- tetragonal BaSe3 (space group P-421m): hybrid DFT (HSE06) calculated band gap Eg 1.9 eV [expt.: band gap 1.6 eV (powder, optical absorption edge)]
- rhombohedral Ca2RhPt3 (space group R-3m), +6.75% shear strain between [1-100] and [0001]: DFT (PBEsol) density of electronic states g(E) within roughly 0.2 eV on either side of the Fermi level 0.427 states/eV per atom, energy difference ΔE with respect to the unstrained lattice 17.71 meV per atom, shear stress σs 4.675 GPa
- trigonal Ag2In2Sb (space group P-3m1): MACE-MPA-0 (machine-learned potential) enthalpy of formation 0.0 eV per atom
- cubic Cs2SnH6 (space group Fm-3m): DFT (r2SCAN) enthalpy of formation -0.1 eV per atom
- CSi9 (space group R3m): DFT (PBEsol) density of electronic states g(E) within roughly 0.2 eV on either side of the Fermi level 0.081 states/eV per atom, Voigt–Reuss–Hill shear modulus 58.19 GPa, Young's modulus (Voigt–Reuss–Hill average) 146.0 GPa, single-crystal elastic constant C11 167.3 GPa, single-crystal elastic constant C12 61.10 GPa, single-crystal elastic constant C13 52.93 GPa
- tetragonal Ni4Zn3Al (space group I4/mmm): hybrid DFT (HSE06) lowest zone-center optical phonon frequency (negative if imaginary) 157.4 cm^-1
- rhombohedral FeF3 (space group R-3c): DFT (r2SCAN) (remark: not the ground state) enthalpy of formation -2.6 eV per atom [expt.: formation enthalpy -1042 kJ/mol (298 K)]
- orthorhombic BeMgCd2Te2Se2 (space group Cmm2): DFT (r2SCAN) mean nearest-neighbour (NN) distance of selenium for a coordination number of 4 2.569 Å